{"formula": "CoSn-type RhPb", "xc": "PBE+D3", "lattice constant a [Å]": 5.690, "lattice constant c [Å]": 4.460, "experiment": "a = 5.678, c = 4.428 Å (diffraction)"}
{"formula": "Ru3Sn7", "sg": "Im-3m", "xc": "BLYP", "energy of formation [eV per atom]": 0.01}